1. Ti3Mo2Au3C4 (P-3m1): r2SCAN volume 13 Å³ per atom
2. In4Ga5P9 (I-4m2): r2SCAN formation energy -0.4 eV per atom
3. Bi2Te3 (dibismuth tritelluride) (P-31c): optB86b-vdW volume 36 Å³ per atom [observed: Bi2Te3 (R-3m): volume 33.87 Å³/atom (diffraction)]
4. MgAu2SiTe4 (I-42m): r²SCAN+rVV10 net magnetic moment 0.0 μB per atom
5. Ba3Ge4 (Cmcm): r2SCAN net magnetic moment 0.0 μB per atom
6. Hf3TeO8 (P21/c): HSE06 calculated band gap 4.1 eV
7. InGaN2 (P-4m2), temperature: 300, carriers: electrons, doping: 19: AMSET in r²SCAN with spin-orbit coupling mobility of electrons at 300 K by AMSET 3469 cm²/(V s), Seebeck coefficient with 10¹⁹ electrons per cm³ at 300 K by AMSET -59 μV/K, peak power factor with electrons at 300 K by AMSET 6.0 μW/(cm K²)
8. RbK2In3O6 (P-3m1): r2SCAN formation energy -1.8 eV per atom